| formula | space group | case | functional | remark | result | observed |
|---|---|---|---|---|---|---|
| Al6InP7 | R3m | ε_[11-20] = +2%, uniaxial | r2SCAN+D3(BJ) | - | theoretical minimum direct band gap 2.304 eV | - |
| Co6Cr8PdPt | P2/m | - | DFT (PBEsol) | - | K0 219 GPa | - |
| Hg2SeTe5Zn4 | P3m1 | - | HSEsol | - | theoretical minimum direct band gap 0.415 eV | - |
| CdCu2ZnO4 | Cmmm | - | DFT-LDA | - | density of states within about 0.2 eV of the Fermi energy 0.416 states/eV per atom | - |
| Co10Pd5Rh | C222 | - | DFT (PBEsol) | - | density of states within about 0.4 eV of the Fermi energy 1.151 states/eV per atom; electron spin polarization in an energy window around EF -60.04 %; maximum atom-resolved spin moment 1.832 μB | - |
| BaBr6LaNa | P3 | biaxially strained by +1% in the (0001) plane | HSE06+BSE | doubtful | Eb (lowest direct exciton) 0.980 eV; energy of the lowest optically active exciton 4.332 eV; n(589 nm) with excitonic effects 2.047 | - |
| C3Ta4 | R-3m | cell parameters taken from Hf4C3 | hybrid DFT (HSE06) | - | density of states within about 0.2 eV of the Fermi energy 0.225 states/eV per atom | - |
| MgScAlTe4 | I-4 | -0.5% uniaxial strain along [110] | GLLB-SC | - | theoretical minimum direct band gap 2.946 eV | - |
| BGa5InP7 | R3m | cell parameters taken from InGa5BAs7 | GW (G0W0@HSE06) | - | theoretical energy gap 0.9 eV | - |
| PdPtNi2Ge2 | P4mm | - | SevenNet-0 (machine-learned potential) | - | minimum optical phonon frequency ω_min at the Γ point (imaginary modes negative) 44.63 cm^-1 | - |
| Ag2PtSr | Cmcm | - | r2SCAN+SOC | - | theoretical energy gap 0.0 eV | - |
| GaI2 | Cm | - | rev-vdW-DF2 | - | mean atomic volume 40 A^3/atom | GaI2 (R3c): volume 39.97 Å³/atom (diffraction) |
| HgPb2Sn3Te6 | C2/m | ε_[010] = -2.4%, uniaxial | TM | - | density of states within about 0.4 eV of the Fermi energy 0.305 states/eV per atom | - |
| Cd2Pb4SeTe5 | C2/m | - | PBE0 | - | mean atomic volume 32 A^3/atom | - |
| Ti | P6/mmm | ε_[0001] = -0.5%, uniaxial | HSE12s | - | theoretical energy gap 0.0 eV | unstrained Ti (hexagonal): band gap 0 eV (a metal, no gap) |
| FeIr3 | Pm-3m | +1.6% uniaxial strain along [001], other dimensions held | DFT (r2SCAN) | - | net magnetic moment μ 0.0 μB/atom | - |
| Cu6TaTi2 | P6/mmm | - | DFT (PBEsol) | - | heat of formation -0.1 eV/atom | - |
| MnNi2Zn | R-3m | cell parameters taken from MnIr2Zn | PBEsol+DMFT | - | largest local d moment surviving at long times in the paramagnet 3.722 μB; largest instantaneous d-shell moment m_inst 3.831 μB | - |
| BaCaHP | P63mc | - | DFT (PBEsol) | - | minimum optical phonon frequency ω_min at the Γ point (imaginary modes negative) 60.35 cm^-1 | - |
| Ge2Y | I4/mmm | - | MS2 | - | mean atomic volume 21 A^3/atom | - |
| NTa8 | P42/mnm | - | PET-OMat-S (machine-learned potential) | - | G_VRH 68.84 GPa; Young's modulus (Voigt–Reuss–Hill average) 186.0 GPa; elastic stiffness constant C11 307.6 GPa; elastic stiffness constant C12 144.6 GPa; elastic stiffness constant C13 169.2 GPa; elastic stiffness constant C33 288.5 GPa | - |
| MnNiSi | P63/mmc | under 1.5 GPa pressure | HISS | - | net magnetic moment μ 1.4 μB/atom | MnNiSi (Pnma) at ambient pressure: net moment 0.873 μB/atom |
| Cu3Mo4Ni3 | P3m1 | - | DFT (PBEsol) | - | ρ 9.593 g/cc; average nearest-neighbor distance ⟨dNN⟩ 2.532 angstrom; cell parameter a 2.652 angstrom; unit-cell parameter c 21.32 angstrom; Cu-site bond length averaged over the 12 nearest neighbours 2.606 angstrom | - |
| Bi2CaO6 | P-31m | biaxially strained by -1% in the (10-10) plane | PET-MAD-S 1.6+D3(BJ) (machine-learned potential) | - | E(ε) − E(0) 1.219 meV atom⁻¹; direction-averaged in-plane stress σip (positive for tension) -1.373 GPa | - |